First-principles data

Calculations on NaGe3P3 (space group Pmc2_1) (-2% biaxial strain in the (001) plane) with PBE yield a longest P–X distance (X = first-shell neighbor) of 2.409 Å and a perpendicular strain ε_⊥ along the (001) normal of 1.738 %. Calculations on NaLaZr2O6 (space group Fm-3m) with revTPSS (remark: doubtful: it includes the strain energy of another functional's geometry) yield an energy relative to the P4/mmm phase of 99.30 meV/atom. With PET-OMAD-S (machine-learned potential), we obtain for Sr2H2ClBr (space group P4mm) (at 4 GPa) a volume of 18.2 Å^3/atom. With r2SCAN+rVV10, we obtain for Mg3ZnO4 (space group P4/mmm) a computed direct band gap of 3.995 eV. Calculations on LiNbO3 (space group C2/m) with PBEsol (remark: doubtful: it includes the strain energy of another functional's geometry) yield an energy relative to the R-3c phase of 18.47 meV/atom. Calculations on Cs2BaZrS4 (space group P-3m1) with RPBE yield a N(E) within ~0.2 eV of E_F of 1.050 states/eV per atom. With PBEsol+SOC, we obtain for AgIn (space group R-3m) a N(E) within ~0.2 eV of E_F of 0.372 states/eV per atom and a mean magnitude of the group velocity on the Fermi surface of 11.42 10⁵ m/s. With PBEsol, we obtain for BaPbZr2O6 (space group Pmm2) (+0.8% uniaxial strain along [001]) a length of lattice vector a of 4.157 Å, a length of lattice vector b of 8.307 Å, a length of lattice vector c of 4.236 Å, a theoretical density of 7.072 g/cc, an average distance from each atom to its closest neighbor of 2.177 Å and a d_min(Zr–first shell) of 2.010 Å. Calculations on FePd3Cu3Al (space group P-4m2) (+2.4% biaxial strain in the (001) plane) with PBE yield a magnetization M of 0.46 μB/atom. Calculations on Cu2InAlO4 (space group P-3m1) (on the lattice of Cu2InGaO4) with GW (G0W0 from PBEsol) yield a computed band gap E_g of 1.56 eV. With PBEsol, we obtain for NbVO5 (space group Cm) (-1.5% biaxial strain in the (001) plane) (remark: doubtful) a perpendicular strain ε_⊥ along the (001) normal of 1.768 %. Calculations on CoNi4Cu5 (space group P-6m2) (-2.25% biaxial strain in the (0001) plane, other dimensions held) with PBEsol (remark: doubtful) yield an average distance from each atom to its closest neighbor of 2.403 Å, a d_min(Co–first shell) of 2.403 Å and a longest Co–X distance (X = first-shell neighbor) of 2.477 Å. Calculations on anatase TiO2 (space group I41/amd) (-3% biaxial strain in the (100) plane) with Buckingham (force field) yield a frequency of the lowest Γ-point optical mode (negative values denote imaginary frequencies) of 218.3 cm-1. Calculations on Ba2CuO2Cl (space group R-3m) (+1% biaxial strain in the (0001) plane) with PBEsol yield a frequency of the lowest Γ-point optical mode (negative values denote imaginary frequencies) of 45.83 cm-1, an average high-frequency dielectric constant of 3.767, a long-wavelength refractive index n_∞ averaged over polarisation directions of 1.941 and an extraordinary minus ordinary refractive index of -0.092. Calculations on LaYAl2O6 (space group P-3m1) with HSE06 yield a computed band gap E_g of 5.16 eV. With PBEsol, we obtain for NiSi (space group F-43m) (at 12 GPa) a length of lattice vector a of 4.934 Å, a theoretical density of 4.799 g/cc, an average distance from each atom to its closest neighbor of 2.136 Å and a mean bond length between the Ni site and its 4 nearest neighbours of 2.136 Å. Experimentally, NiSi (orthorhombic, Pnma) at ambient pressure has a density of 5.97 g/cm³ (calculated from X-ray lattice constants). Calculations on TaV2MoSe6 (space group R3) with LDA (remark: doubtful) yield a magnetization M of 0.22 μB/atom. With PBE0@PBE, we obtain for a sheet of As2Te3 (+1.6% biaxial strain in its plane) an E_vac − E_CBM of 3.91 eV. With PBE, we obtain for PbSO3 (space group P21/m) (-1% uniaxial strain along [001]) a computed direct band gap of 3.369 eV. Calculations on MnPtTe2 (space group P-3m1) with PET-OMat-S (machine-learned potential) yield a formation energy per atom of -0.17 eV/atom. Calculations on Ca2P (space group R-3m) with PBE+D3(BJ) yield a theoretical density of 1.876 g/cc, an average distance from each atom to its closest neighbor of 2.810 Å, a length of lattice vector a of 4.160 Å, a length of lattice vector c of 19.69 Å and a mean bond length between the P site and its 6 nearest neighbours of 2.810 Å. Calculations on In3B5N8 (space group C2) with BLYP (remark: doubtful) yield a hole effective mass (harmonic mean over directions) of 2.285 m0. With PBE, we obtain for β-Ga2Se3 (space group Cc) a volume of 26.2 Å^3/atom. In the lab, Ga2Se3 (Cc) shows a volume of 24.56 Å³/atom (diffraction). Calculations on ZrTaGe2 (space group Immm) with PET-OMat-S (machine-learned potential) yield a formation energy per atom of -0.33 eV/atom. With LDA, we obtain for CsCl-type CoSi (space group Pm-3m) a N(E) within ~0.2 eV of E_F of 0.985 states/eV per atom, an electron spin polarization in an energy window around E_F of -36.57 % and a max. atomic spin moment m_s of 0.282 Bohr magnetons. With PET-OMat-S (machine-learned potential), we obtain for Cd5S4Se (space group R3m) (at 6 GPa) a volume of 24.5 Å^3/atom. Calculations on Sn2ScTaO6 (space group Pmm2) with r2SCAN+rVV10 yield an average electron effective mass of 0.34 m0. Calculations on Ge9Si (space group R3m) (-1.2% biaxial strain in the (0001) plane) with LDA yield a perpendicular strain ε_⊥ along the (0001) normal of 0.475 %. With PBEsol, we obtain for Ba2ZrTiO6 (space group Pmm2) (-3% biaxial strain in the (001) plane) (remark: doubtful) a hole effective mass (harmonic mean over directions) of 1.317 m0 and an E(ε) − E(0) of 26.94 meV/atom. Calculations on WCu (space group Pmma) with PBE yield a volume of 14.1 Å^3/atom. Calculations on YZnPO (space group R-3m) (+0.8% biaxial strain in the (10-10) plane) with PET-OMAD-S (machine-learned potential) yield an E(ε) − E(0) of 1.248 meV/atom and a mean biaxial stress (tension positive) of 1.535 GPa. Calculations on Ru2Si3 (space group Pbcn) (+5.4% shear strain between [001] and [100]) with PBEsol yield an average distance from each atom to its closest neighbor of 2.346 Å, a d_min(Si–first shell) of 2.308 Å and a longest Si–X distance (X = first-shell neighbor) of 2.866 Å.